Er5Ga3 (P63/mcm): theory against experiment

Volume
- calculated, DFT-r2SCAN: 25.15 Å³/atom
- calculated, r2SCAN+rVV10: 24.8 Å³/atom
- expt.: 24.96 Å³/atom (diffraction)